Simulation summary

At the DFT (PBEsol) level, SrCaSn2O6 in I-42m shows a volume of 13 Å³/atom.
According to DFT (PBEsol), Hg2Cd4Se3Te3 in P3m1 has a lowest optical phonon at the zone centre (negative if imaginary) of 18.00 cm⁻¹.
At the CHGNet 0.3.0 (machine-learned potential) level, ZnNiO2 in P1 (remark: doubtful: it relaxed to a cell whose proportions differ from the given one's by over 8%) shows an elastic Debye temperature of 305.3 K.
Experiment gives unstrained SiC (R3m) a volume of 10.33 Å³/atom (diffraction). According to PET-OMat-S (machine-learned potential), 4H-SiC (+0.5% uniaxial deformation along [0001]) has a volume of 11 Å³/atom.